At the PBE+U level, rhombohedral SrMn2Sb2O8 in R-3, rhombohedral shows a unit cell dimension a of 5.398 angstrom and a c lattice constant of 22.55 angstrom. According to AM05, ThPd2Si2 in I4/mmm (+1.6% biaxial strain in the (001) plane) has a calculated VBM–CBM gap of 0.00 eV. At the r2SCAN level, Ba3Ti2SnO9 in Cmmm (remark: doubtful) shows a harmonic mean of the directional hole effective masses of 1.240 m_0. At the PBEsol level, CuZr in Cm shows a closest interatomic contact involving copper of 2.516 angstrom. According to revPBE, NbN in Fm-3m has a density of states within about 0.2 eV of the Fermi energy of 0.456 states/eV per atom and a mean Fermi velocity ⟨vF⟩ of 8.621 10⁵ m/s. According to PET-OMat-S (machine-learned potential), monoclinic TiTaRu2Si4 in P2/m, monoclinic has a lowest q = 0 optical phonon frequency ν_opt (minus sign if imaginary) of 40.91 1/cm. According to PBE, half-Heusler TbNiSb has a net magnetic moment μ of 2.00 Bohr magnetons per atom. According to PBEsol, tetragonal CsPbI2Br in P4/mmm, tetragonal (P = 4 GPa) has a mean atomic volume of 39.6 Å³ per atom. Experimentally, CsPbI2Br (P21/m) at ambient pressure has a volume of 48.16 Å³/atom (295 K, diffraction). According to LDA, orthorhombic NiPdGe2 in Pmn21, orthorhombic ((001) in-plane biaxial strain of -1.5%) has a density of states within about 0.2 eV of the Fermi energy of 0.281 states/eV per atom, a ΔE vs. the undeformed cell of 4.508 meV/atom and an average in-plane stress (σxx + σyy)/2 (tensile > 0) of -3.264 GPa. At the PBEsol level, orthorhombic SrBiO2Cl in Cmcm, orthorhombic (fixed SrBiO2Br cell) shows an avg. NN distance rNN of 2.481 angstrom and an average Cl-site bond length (16 nearest neighbors) of 3.622 angstrom. According to PBE, InBNP in P3m1 has an enthalpy of formation of -0.12 eV/atom. At the r2SCAN level, NaI in Fm-3m shows a calculated VBM–CBM gap of 4.45 eV. In the lab, it shows a band gap of 5.9 eV (rock salt, mostly low-temperature values).